With PBEsol, we obtain for Pt4Ni4Ga (space group I4/mmm) a lowest zone-centre optic mode frequency (negative when imaginary) of 99.88 cm^-1.

Calculations on TaCo2 (space group C2/m, #12) with r2SCAN (remark: doubtful: it relaxed to a cell whose proportions differ from the given one's by over 8%) yield an atomic volume of 12.9 Å³/atom. Measurements on TaCo2 (Fd-3m) find a volume of 12.59 Å³/atom (diffraction).

With r2SCAN, we obtain for Sc6WO12 (space group R-3, #148) (+1% strain applied along the [1-100] axis) an atomic volume of 11.5 Å³/atom. In experiments on unstrained Sc6WO12 (R-3), the volume is 11.64 Å³/atom (diffraction).

Calculations on Zn4SSe3 (space group Pmm2) with PBEsol yield a ΔEf of -0.70 eV atom⁻¹.